DFT results

| Formula | Space group | Case | Method | Remark | Result | experimental value |
|---|---|---|---|---|---|---|
| AgCoB | P4/nmm | on the lattice of MgCoB | GGA-PBEsol | - | average DOS within approximately ±0.2 eV of the Fermi level 0.480 states/eV per atom; isotropically averaged Drude plasma energy 4.734 eV; free-carrier plasma energy in the ab plane 4.728 eV; intraband plasma energy for polarisation parallel to the c axis 4.745 eV; ⟨ρλ⟩ (orientational average) 10.60 10⁻¹⁶ Ω m²; basal-plane ρλ 10.76 10⁻¹⁶ Ω m² | - |
| Y6Zn4AlGa | C2/m | - | HSE06 | - | average volume per atom 23.1 Å³ per atom | - |
| LaFeGa5 | P4/mmm | keeping the ScFeGa5 lattice | HSE06 | - | average DOS within approximately ±0.2 eV of the Fermi level 0.299 states/eV per atom | - |
| SrNbF7 | P21/m | - | r²SCAN | - | directionally averaged hole effective mass (harmonic mean) 4.101 m_e; max. Γ phonon freq. (computed cell) 645.8 1/cm | - |
| Cu2In3 | P-3m1 | - | HSE06 | - | lowest zone-centre optic mode frequency (negative when imaginary) 66.09 1/cm | - |
| ordered Pd4Sn0.5Ge0.5 | C2/m | - | HISS | - | theoretical band gap 0.00 eV | - |
| Au2Cu2Sn | I4mm | - | r²SCAN-L | - | average DOS within approximately ±0.2 eV of the Fermi level 0.252 states/eV per atom | - |
| SrCd3Ga | I4mm | - | r²SCAN | - | formation energy per atom -0.33 eV atom⁻¹ | - |
| rock-salt ZrN | Fm-3m | -0.8% biaxial strain in the (110) plane | AM05 | - | average DOS within approximately ±0.2 eV of the Fermi level 0.329 states/eV per atom; Fermi velocity averaged over the Fermi surface 10.20 10⁵ m/s | - |
| HfPtSi | F-43m | uniaxially strained by +2% along [001], zero transverse strain | r²SCAN | - | average nearest-neighbour interatomic distance 2.643 Å; shortest Si–neighbor distance in the first coordination shell 2.643 Å; longest Si bond length in the first coordination shell 2.643 Å | - |
| Na2InYI6 | R3 | - | PET-OMAD-S (machine-learned potential) | - | C44 6.28 GPa; polycrystalline Poisson's ratio ν (Hill average) 0.347; polycrystalline P-wave velocity 2.132 km s⁻¹; isotropic aggregate VS 1.032 km s⁻¹; Debye temperature derived from elastic moduli 101.2 K | - |
| MgZn3O2S2 | Pmm2 | - | GGA-PBEsol | - | max. Γ phonon freq. (computed cell) 564.6 1/cm | - |
| MgAu2S4 | I41/a | - | r²SCAN+D3(BJ) | doubtful: it includes the strain energy of another functional's geometry | formation energy per atom -0.57 eV atom⁻¹ | - |
| Ba2AgO3 | Immm | - | LDA | - | formation energy per atom -2.29 eV atom⁻¹ | - |
| Hg2SnSiAs4 | I-4 | - | GGA-PBEsol | - | lowest zone-centre optic mode frequency (negative when imaginary) 23.09 1/cm; Tr(κL)/3 at 300 K 1.254 W/m·K; lattice thermal conductivity perpendicular to the c axis at 300 K 1.363 W/m·K; Tr(κL)/3 at 300 K with zero isotopic mass variance 1.260 W/m·K | - |
| V2GaC MAX phase | - | - | PBEsol+DMFT | - | maximum long-time d-shell magnetic moment in the paramagnetic phase 0.119 μB; largest instantaneous d-shell magnetic moment 1.794 μB; quasiparticle mass renormalisation 1.213 | - |
| LiTlGeF6 | P312 | - | GGA-PBEsol | - | theoretical band gap 4.72 eV | - |
| W2Nb2CN3 | Amm2 | - | BEEF-vdW | - | average DOS within approximately ±0.2 eV of the Fermi level 0.283 states/eV per atom | - |
| ordered Zn0.75Cd0.25Se | Amm2 | - | LDA | - | theoretical band gap 0.76 eV | Zn0.75Cd0.25Se (alloy, F-43m): band gap = 2.46 eV (film, 15 K, photoluminescence) |
| Mg2CuAlSe4 | I-42m | -1.5% equibiaxial strain in (100) | GGA-PBEsol | without LO-TO splitting | maximum zone-center phonon frequency (no LO-TO splitting) 349 1/cm | - |
| Au3Ag3Al2 | P-62m | - | HSE06 | doubtful: it includes the strain energy of another functional's geometry | formation energy per atom -0.25 eV atom⁻¹ | - |
| TiNiCuAl | F-43m | - | AM05 | - | average DOS within approximately ±0.2 eV of the Fermi level 0.503 states/eV per atom; Fermi velocity averaged over the Fermi surface 3.104 10⁵ m/s | - |
| NaCa2CsCl6 | R3 | - | GGA-PBEsol | - | total (electronic + ionic) dielectric constant 8.4 | - |
| Co2P2SeS | P21 | - | PBEsol+U | - | Hill shear modulus 125.7 GPa; Young's modulus (Voigt–Reuss–Hill average) 298.0 GPa; max. Γ phonon freq. (computed cell) 456.4 1/cm; alloy formation enthalpy from the P213 parent compounds CoPS and CoPSe 14.64 meV atom⁻¹; polycrystalline Poisson's ratio ν (Hill average) 0.185; polycrystalline P-wave velocity 7.382 km s⁻¹ | - |
| LiLuC2O6 | R-3 | +1.6% uniaxial deformation along [0001] | MACE-MPA-0 (machine-learned potential) | - | strain energy Es 0.739 meV atom⁻¹; σ_uniaxial (tensile > 0) 1.379 GPa | - |
| HfNbMo3 | R3m | - | MACE-MPA-0 (machine-learned potential) | - | bulk modulus B0 244 GPa | - |
| HfNbP | P-62m | - | BEEF-vdW | - | average volume per atom 16.8 Å³ per atom | - |
| Mg2SnSiN4 | I-4 | - | AFQMC | - | atomization energy per atom 4.731 eV atom⁻¹ | - |
| anatase titanium(IV) oxide | I41/amd | - | r²SCAN | - | length of lattice vector a 3.786 Å; lattice parameter c 9.590 Å; theoretical density 3.858 g/cm^3; average nearest-neighbour interatomic distance 1.937 Å; shortest Ti–neighbor distance in the first coordination shell 1.937 Å; longest Ti bond length in the first coordination shell 1.989 Å | a = 3.78, c = 9.52 Å (anatase), density = 3830 kg/m³, or 3.83 g/cm³ (anatase) |
| Rb2AcBiS4 | P2/m | at a pressure of 4 GPa | GGA-PBEsol | - | lowest zone-centre optic mode frequency (negative when imaginary) 47.17 1/cm; mean clamped-ion dielectric constant 6.029; mean long-wavelength refractive index 2.455 | - |
| LaAuO3 | R-3c | - | HSE06 | without LO-TO splitting | maximum zone-center phonon frequency (no LO-TO splitting) 539 1/cm | - |
| WRu5N3 | P3m1 | - | vdW-DF2 | - | average DOS within approximately ±0.2 eV of the Fermi level 1.110 states/eV per atom | - |